Calculated properties

crystal & symmetry & functional & theoretical least direct gap [eV] & density [g/cm³] & energy above competing phases [meV/atom] & experiment \\
\hline
wolframite-type magnesium tungstate & - & HSE06 & 5.04 & 6.89 & -83 & band gap 4.06 eV (wolframite, monoclinic), density 6.89 g/cm³ \\
Cu$_3$TaTe$_2$S$_2$ & Cmm2 & HSE06 & 2.58 & 5.86 & 2 & - \\